{"compound": "Zr₂MoWSe₈", "space_group": "Pm, no. 6", "system": "2 + 2 superlattice", "method": "GFN1-xTB (tight binding)", "remark": "doubtful: it relaxed to a cell whose proportions differ from the given one's by over 8%", "average volume per atom [Å³/atom]": 21}
{"compound": "Ni₄InSb", "space_group": "F4̄3m, no. 216", "method": "DFT (PBEsol)", "average volume per atom [Å³/atom]": 14}
{"compound": "BaPtGaSnGe", "space_group": "Aem2, no. 39", "system": "1 + 1 superlattice", "method": "hybrid DFT (HSE06)", "average volume per atom [Å³/atom]": 23}
{"compound": "rock salt potassium bromide", "space_group": "Fm3̄m, no. 225", "experiment": "volume 35.94 Å³/atom (diffraction)", "method": "r²SCAN+D4", "average volume per atom [Å³/atom]": 36}